Calculated properties

- monoclinic Tl3TeBr (C2/m, no. 12), +3% (100) biaxial strain: HSEsol calculated VBM–CBM gap 0.8 eV
- monoclinic FeNi2Se4 (C2/m, no. 12): HSE06 (remark: doubtful) calculated VBM–CBM gap 0.0 eV [experiment: band gap 0 eV (metallic, no gap)]
- tetragonal SrO (P4_2/mnm, no. 136), at the lattice parameters of BaO: B3LYP calculated VBM–CBM gap 3.7 eV [experiment: unstrained SrO (Fm-3m): band gap 5.7 eV]
- rhombohedral ordered Sr0.5Ca0.5S (R-3m, no. 166): HSE06 calculated VBM–CBM gap 3.4 eV